Computed values

LiSbS$_{2}$ in C2/c, monoclinic, (100) in-plane biaxial strain of +1% by GGA-PBEsol -> a 7.583 Å, cell parameter along the b axis 7.672 Å, cell length c 6.716 Å, mass per unit volume 4.008 g/cm^3, mean distance to the closest neighbouring atom 2.608 Å, smallest first-neighbour distance of lithium 2.668 Å; vs lab value: LiSbS2 (C2/c): a = 8.021, b = 7.924, c = 6.699 Å (293 K, powder X-ray diffraction, on the paper's own axes)